DFT results

SnNiCuPd (No. 216), at 5 GPa
functional: DFT-PBEsol
cell parameter a: 6.040 Å
calculated density: 10.47 g/cc
mean nearest-neighbor separation: 2.615 Å
minimum first-shell distance around Sn: 2.615 Å
distance from Sn to its farthest first-shell neighbor: 2.615 Å
relative volume variation: -2.791 %

Mo3ZrTe8 (No. 6)
functional: rVV10
cell parameter a: 6.646 Å
lattice parameter b: 3.582 Å
length of lattice vector c: 13.77 Å
calculated density: 7.104 g/cc
mean nearest-neighbor separation: 2.803 Å
angle between the a and c axes of the conventional cell: 93.63 deg

EuSi2 (europium disilicide) (No. 141)
functional: DFT-PBE
cell parameter a: 4.242 Å
length of lattice vector c: 13.70 Å
calculated density: 5.606 g/cc
mean nearest-neighbor separation: 2.578 Å
observed: a = 4.29 Å, density = 5.5 g/cm³ (tetragonal, theoretical density)

Pd (Fm-3m)
functional: DFT-PBE
cell parameter a: 3.943 Å
calculated density: 11.53 g/cc
mean nearest-neighbor separation: 2.788 Å
observed: a = 3.89 Å (cubic), density = 12.02 g/cm³ (at STP)

InSc6B2Sb (No. 123)
functional: DFT-PBEsol
cell parameter a: 4.606 Å
length of lattice vector c: 9.198 Å
calculated density: 4.492 g/cc
mean nearest-neighbor separation: 2.485 Å

ordered Sc0.4In0.4Ga0.2N (No. 160)
functional: DFT-PBEsol
cell parameter a: 3.189 Å
length of lattice vector c: 38.73 Å
calculated density: 6.710 g/cc
mean nearest-neighbor separation: 2.232 Å

PtCoHo2O6 (No. 14)
functional: PBE+U
cell parameter a: 5.298 Å
lattice parameter b: 5.752 Å
length of lattice vector c: 9.318 Å
angle between the a and c axes of the conventional cell: 124.6 deg

CoNiAl (P3m1)
functional: DFT-PBEsol
cell parameter a: 2.600 Å
length of lattice vector c: 5.845 Å
calculated density: 7.019 g/cc
mean nearest-neighbor separation: 2.459 Å
minimum first-shell distance around Co: 2.460 Å
distance from Co to its farthest first-shell neighbor: 2.600 Å

Nb6TaN7 (No. 187)
functional: DFT-PBE
cell parameter a: 2.959 Å
length of lattice vector c: 20.20 Å
calculated density: 9.072 g/cc
mean nearest-neighbor separation: 2.234 Å
minimum first-shell distance around Nb: 2.234 Å
distance from Nb to its farthest first-shell neighbor: 2.243 Å

Hf3N2O3 (No. 63), at 6 GPa
functional: DFT-PBE
cell parameter a: 4.013 Å
lattice parameter b: 10.42 Å
length of lattice vector c: 10.44 Å
calculated density: 9.301 g/cc
mean nearest-neighbor separation: 2.072 Å
minimum first-shell distance around Hf: 2.049 Å

PbFCl (No. 216)
functional: DFT-PBE
cell parameter a: 6.614 Å
calculated density: 6.007 g/cc
mean nearest-neighbor separation: 2.864 Å
observed: PbFCl (matlockite, P4/nmm): density = 7.05 g/cm³

lautite (CuAsS), -1% biaxial strain in the (010) plane
functional: DFT (r2SCAN)
cell parameter a: 11.22 Å
lattice parameter b: 3.803 Å
length of lattice vector c: 5.355 Å
calculated density: 4.955 g/cc
mean nearest-neighbor separation: 2.261 Å
minimum first-shell distance around S: 2.258 Å
observed: CuAsS (Pnma): a = 11.356, b = 3.754, c = 5.453 Å (diffraction, on the paper's own axes); unstrained CuAsS (lautite, Pna21): density = 4.818 g/cm³ (calculated from X-ray cell)

Zn2Co15Sm2 (No. 166)
functional: DFT-PBE
cell parameter a: 8.420 Å
length of lattice vector c: 12.14 Å

Mn3PtNi2Sb3 (P3m1), -3% biaxial strain in the (0001) plane
functional: DFT-PBEsol
cell parameter a: 4.057 Å
length of lattice vector c: 10.65 Å
calculated density: 9.219 g/cc
mean nearest-neighbor separation: 2.509 Å
minimum first-shell distance around Mn: 2.492 Å
distance from Mn to its farthest first-shell neighbor: 2.928 Å

corderoite (Hg3S2Cl2)
functional: DFT-PBE
cell parameter a: 9.202 Å
calculated density: 6.281 g/cc
mean nearest-neighbor separation: 2.583 Å
minimum first-shell distance around S: 2.439 Å
distance from S to its farthest first-shell neighbor: 2.439 Å
observed: a = 8.949 Å (diffraction), density = 6.9 g/cm³ (α (corderoite), body-centred cubic, from X-ray cell)

Ir3TiO8 (No. 10), +2% uniaxial strain along [001]
functional: DFT (LDA)
cell parameter a: 4.402 Å
lattice parameter b: 3.104 Å
length of lattice vector c: 9.152 Å
calculated density: 9.993 g/cc
mean nearest-neighbor separation: 1.952 Å
minimum first-shell distance around Ti: 1.954 Å

MnSiN2 (manganese silicon nitride) (No. 33), +0.5% biaxial strain in the (010) plane
functional: DFT (r2SCAN)
cell parameter a: 5.263 Å
lattice parameter b: 6.423 Å
length of lattice vector c: 5.100 Å
calculated density: 4.278 g/cc
mean nearest-neighbor separation: 1.831 Å
minimum first-shell distance around N: 1.737 Å
observed: MnSiN2 (Pna21): a = 5.248, b = 6.511, c = 5.07 Å (diffraction, on the paper's own axes); unstrained MnSiN2 (β-NaFeO2 type, Pna21): density = 4.22 g/cm³ (directly measured, not X-ray)

PdPtFe2 (No. 65), at 4 GPa
functional: DFT-PBEsol
cell parameter a: 5.329 Å
lattice parameter b: 7.405 Å
length of lattice vector c: 2.663 Å
calculated density: 13.06 g/cc
mean nearest-neighbor separation: 2.641 Å
minimum first-shell distance around Fe: 2.641 Å

TiSnBa2O6 (No. 123), -1% biaxial strain in the (110) plane
functional: DFT-PBE
cell parameter a: 4.111 Å
length of lattice vector c: 8.115 Å
calculated density: 6.506 g/cc
mean nearest-neighbor separation: 2.182 Å
minimum first-shell distance around O: 1.951 Å
distance from O to its farthest first-shell neighbor: 2.106 Å

VMoS3Se (No. 156)
functional: PBE+D3(BJ)
cell parameter a: 3.177 Å
length of lattice vector c: 12.05 Å
calculated density: 5.077 g/cc
mean nearest-neighbor separation: 2.392 Å
minimum first-shell distance around Se: 2.481 Å
distance from Se to its farthest first-shell neighbor: 2.481 Å

Al2NP (No. 160), +1.5% biaxial strain in the (0001) plane
functional: DFT-PBE
cell parameter a: 3.534 Å
length of lattice vector c: 17.37 Å
calculated density: 2.625 g/cc
mean nearest-neighbor separation: 2.050 Å
minimum first-shell distance around N: 1.910 Å
distance from N to its farthest first-shell neighbor: 2.105 Å

ordered Sn0.5Ge0.5Se0.25Te0.75 (No. 6), -0.75% uniaxial strain along [100]
functional: rev-vdW-DF2
cell parameter a: 4.536 Å
lattice parameter b: 4.270 Å
length of lattice vector c: 11.93 Å
calculated density: 6.067 g/cc
mean nearest-neighbor separation: 2.757 Å
minimum first-shell distance around Se: 2.537 Å

β-silicon nitride, +1% biaxial strain in the (0001) plane
functional: DFT-PBEsol
cell parameter a: 7.703 Å
length of lattice vector c: 2.900 Å
calculated density: 3.127 g/cc
mean nearest-neighbor separation: 1.745 Å
minimum first-shell distance around Si: 1.745 Å
distance from Si to its farthest first-shell neighbor: 1.753 Å
observed: unstrained Si3N4 (β (hP14), P63/m): a = 7.608, c = 2.911 Å; unstrained Si3N4 (β, P63/m): density = 3.1 g/cm³ (ceramic, hot-pressed)

ordered Ga1.5Al0.5O3 (No. 8), +1.6% biaxial strain in the (001) plane
functional: DFT-PBEsol
cell parameter a: 12.39 Å
lattice parameter b: 3.073 Å
length of lattice vector c: 5.720 Å
calculated density: 5.214 g/cc
mean nearest-neighbor separation: 1.844 Å
minimum first-shell distance around Ga: 1.829 Å